At the HSE06 level, CsRbCu4As2 (Pmm2) shows a density of states within about 0.2 eV of the Fermi energy of 0.056 states/eV per atom. According to LDA, MgNiSn2O6 (R3) (ferromagnetic order) has a total magnetic moment per atom of 0.20 μB/atom. At the PBEsol level, Sn2Ge4SeTe5 (C2/m) shows an a-axis lattice constant of 13.98 Å, a b of 4.212 Å, a lattice parameter c of 11.97 Å, a calculated density of 6.475 g/cc, a mean nearest-neighbour (NN) spacing of 2.921 Å and a lattice parameter β (conventional cell) of 115.1 degrees. According to PBEsol, ZrIr6Al (P4/mmm) has a C33 of 407.3 GPa, a C44 of 195.7 GPa, a Voigt-Reuss-Hill Poisson ratio ν_VRH of 0.304, an aggregate compressional wave velocity VP of 5.164 km s⁻¹, a transverse elastic wave velocity in the polycrystal of 2.739 km s⁻¹ and a Debye temperature from elastic wave velocities of 372.9 K. At the SevenNet-l3i5 (machine-learned potential) level, BaLaTi2O6 (P4/mmm) shows a G_VRH of 81.24 GPa, a polycrystalline Young's modulus (Hill) of 208.7 GPa, a C11 of 263.0 GPa, a C12 of 112.5 GPa, a C13 of 104.8 GPa and a C33 of 283.1 GPa. According to MACE-MPA-0 (machine-learned potential), Sc2FeSn4Ge2 (I4/mmm) (remark: without LO-TO splitting) has a highest phonon wavenumber at q = 0 (without LO–TO splitting) of 230 cm⁻¹. At the BEEF-vdW level, Na3VTe4 (R3m) (external pressure of 1.5 GPa) (remark: doubtful: the gap is so narrow that the bands may be crossed or inverted) shows a theoretical minimum vertical band gap of 0.080 eV. According to SevenNet-0 (machine-learned potential), CoIr2Pd3 (R32) has a V/N of 14.3 Å³ per atom. According to HSE06, SrHOF (P63mc) has an a-axis lattice constant of 4.068 Å, a lattice parameter c of 7.671 Å, a calculated density of 3.734 g/cc, a mean nearest-neighbour (NN) spacing of 1.727 Å, a minimum first-shell distance around Sr of 2.466 Å and a maximum distance from Sr to its first-shell neighbors of 3.166 Å. According to PET-OMat-S (machine-learned potential), Ba2ZnSbBi (Cmc21) (remark: without LO-TO splitting) has a highest phonon wavenumber at q = 0 (without LO–TO splitting) of 133 cm⁻¹. At the r2SCAN level, TlGeP (P3m1) shows a R(589 nm) of 41.66 %, a n(589 nm) of 3.606, an imaginary part of the refractive index at 589 nm of 1.873, a n(193 nm) of 1.149 and an imaginary part of the refractive index at 193 nm of 2.429. At the SCAN+rVV10 level, Nb4CrOsB4 (P4/m) shows a density of states within about 0.2 eV of the Fermi energy of 0.422 states/eV per atom. According to r2SCAN, MgTa2O6 (C2/m) has a V/N of 12.4 Å³ per atom. In the lab, MgTa2O6 (P42/mnm) shows a volume of 11.38 Å³/atom (diffraction). According to r2SCAN, Nb3VO10 (P1) ((001) in-plane biaxial strain of +1.6%) has an a-axis lattice constant of 4.910 Å, a b of 5.605 Å, a lattice parameter c of 6.687 Å, a calculated density of 4.891 g/cc, a mean nearest-neighbour (NN) spacing of 1.815 Å and a minimum first-shell distance around Nb of 1.770 Å. According to PET-OMat-S (machine-learned potential), Au4Si3Sb (I4/mmm) has a G_VRH of 11.75 GPa, a polycrystalline Young's modulus (Hill) of 33.73 GPa, a C11 of 148.4 GPa, a C12 of 46.68 GPa, a C13 of 54.26 GPa and a C33 of 169.3 GPa. At the AM05 level, SrMg2Hg6 (Immm) shows a density of states within about 0.2 eV of the Fermi energy of 0.379 states/eV per atom.